Q: What does DFT-r2SCAN give for B2 AuZn in Pm3̄m?
A: The bulk modulus is 137 GPa.
Measurements on it find a bulk modulus of 131.5 GPa (single crystal, from measured elastic constants).

Task: estimate the DFT-r2SCAN result for trigonal Sc₂HfN₃ in P3̄m1.
Answer: bulk modulus 232 GPa

Task: estimate the DFT-r2SCAN result for monoclinic AlNbO4 in C2/m.
Answer: bulk modulus 179 GPa

Q: What does r²SCAN+rVV10 give for orthorhombic Hg₂CdTeSe₂ in Cmc2₁?
A: The bulk modulus is 49 GPa.

Q: What does DFT-PBEsol give for monoclinic ZrNb₂C₂ in C2/c?
A: The bulk modulus is 215 GPa.

Q: What does r²SCAN+U give for tetragonal Ca₂MnF₆ in P4₂/mnm?
A: The bulk modulus is 79 GPa.

Q: What does DFT-r2SCAN give for tetragonal Ba₃Bi₂O₆ in I4/mmm?
A: The bulk modulus is 78 GPa.

Task: estimate the DFT-r2SCAN result for monoclinic Li₂SnSe₃ in Cc.
Answer: bulk modulus 28 GPa

Task: estimate the DFT-r2SCAN result for tetragonal Mn₂Fe₅Al in P4/mmm.
Answer: bulk modulus 153 GPa

Q: What does r²SCAN+rVV10 give for orthorhombic Ag₂GeSeS₂ in Cmc2₁?
A: The bulk modulus is 55 GPa.

Task: estimate the DFT-r2SCAN result for hexagonal Mg₇Sn in P6̄m2.
Answer: bulk modulus 43 GPa

Q: What does DFT-r2SCAN give for Nd3CoP2 in Pnma?
A: The bulk modulus is 81 GPa.

Q: What does DFT-r2SCAN give for monoclinic diarsenic pentaselenide (As₂Se₅) in P2₁/c?
A: The bulk modulus is 7 GPa.

Q: What does r²SCAN+rVV10 give for rhombohedral CaAl₂As₂ in R3̄m?
A: The bulk modulus is 65 GPa.

Task: estimate the r²SCAN+rVV10 result for orthorhombic (BrOF₂)(PF₆) in Pna2₁.
Answer: bulk modulus 16 GPa

Q: What does r²SCAN+U give for triclinic MgV₆O₅F₁₉ in P1?
A: The bulk modulus is 23 GPa.